Simulation summary

crystal & symmetry & case & theory & remark & result & observed \\
\hline
Sr2P2S6 & P2_1/c, monoclinic & - & TASK & - & calculated band gap 4.30 eV & - \\
SnGaCuS4 & I-4, tetragonal & - & r2SCANh & without LO-TO splitting & highest zone-center phonon 361 cm-1 & - \\
CaNiGe2 & Cmcm & - & r2SCAN & - & highest zone-centre line's slope with pressure 6.06 cm⁻¹ per GPa; highest zone-centre line's Grüneisen parameter 1.82; highest Raman-active line's slope with pressure 6.06 cm⁻¹ per GPa; least Grüneisen parameter of a zone-centre line above 50 cm⁻¹ 0.73; bulk modulus under hydrostatic pressure 83 GPa & - \\
V2Ti2C3 & C2/m, monoclinic & - & r2SCAN & - & width of the hyperbolic range of photon energy 0.00 eV; chroma C* 4; lightness L* 74; redness a* 2; yellowness b* 3.4; least plasma energy over polarisations 2.68 eV & - \\
ordered HgTe0.75S0.25 & P-43m, cubic & (210)-oriented surface & r2SCAN & - & surface energy 0.21 J/m2 & - \\
CaAsP2 & P-1, triclinic & (1-10)-oriented surface & r2SCAN & - & surface energy 0.62 J/m2 & - \\
ordered ZnTe0.125S0.875 & F-43m, cubic & - & r2SCAN with the gap of HSE06, with independent particles & - & highest principal refractive index at 1550 nm 2.37 & - \\
V5Se4 & C2/m, monoclinic & - & r2SCAN & - & bulk modulus 61 GPa & - \\
lanthanum orthoantimonate & P2_1/c, monoclinic & no spin & r2SCAN & - & formation energy -2.41 eV/atom & - \\
GaPtY & Pnma, orthorhombic & - & r2SCAN & - & volume 19.4 Å³/atom & - \\
Pd5Mn3 & P4/mmm, tetragonal & - & r2SCAN & - & calculated band gap 0.00 eV & - \\
α-gallium sesquioxide & - & - & PBE0 & - & magnetic moment 0.00 μB/atom & - \\
Dy6TlSi2 & Immm & - & r2SCAN & - & bulk modulus 64 GPa & - \\
AgK5O2S & P4/mmm, tetragonal & - & the Bethe-Salpeter equation for an X-ray absorption spectrum (on r2SCAN's bands) & - & cross-section at the first peak of the S K edge by the Bethe-Salpeter equation 0.31 Mb & - \\
AlNi4Si3 & R3, rhombohedral & - & PBEsol & - & formation energy -0.58 eV/atom & - \\
silver orthothiophosphate & Pmn2_1, orthorhombic & - & r2SCAN+rVV10 & - & largest acousto-optic figure of merit for longitudinal sound 38.60 10⁻¹⁵ s³/kg; largest Brillouin figure n⁷p²/ρv 1420 10⁻⁹ m² s/kg; change of the mean refractive index with pressure 20.72 10⁻³ per GPa; largest stress-optic coefficient 47.62 per TPa & - \\
Th3BaAs4 & P6_3/mmc, hexagonal & - & r2SCAN+rVV10 & - & density 8.10 g/cm³; energy above competing phases 7 meV/atom; cohesive energy 5.76 eV/atom; states at Fermi level 0.37 per eV per atom & - \\
TeSeO4 & Ima2, orthorhombic & - & HSE06 & - & calculated least direct gap 4.44 eV; calculated band gap with spin-orbit coupling 4.15 eV; density 4.63 g/cm³; energy above competing phases -22 meV/atom & TeSeO4 (Cc): density 4.927 g/cm³ (X-ray diffraction) \\
SnCuZr & Pnma, orthorhombic & - & a calculation of the electrons' pair interaction (RPA screening on LDA's bands, with Morel-Anderson retardation) & - & Coulomb repulsion μ* for phonons of 25 meV 0.09 & - \\
InYBa2Te5 & Cmc2_1, orthorhombic & - & TASK & - & calculated band gap 1.57 eV & band gap 1.36 eV (powder, diffuse reflectance) \\
TaMgLaCaO6 & P2_1, monoclinic & (10-1)-oriented surface & r2SCAN & - & surface energy 1.38 J/m2 & - \\
Bi3YO6 & R-3, rhombohedral & (11-20)-oriented surface & r2SCAN & - & ionization potential 4.98 eV & - \\
Mg3Th & P6_3/mmc, hexagonal & - & r2SCAN & - & magnetic moment 0.00 μB/atom & - \\
GaHgSbTe & R3m, rhombohedral & - & r2SCAN+rVV10, with independent particles & - & film's extinction coefficient k at 365 nm 2.15; film's refractive index n at 365 nm 3.58 & - \\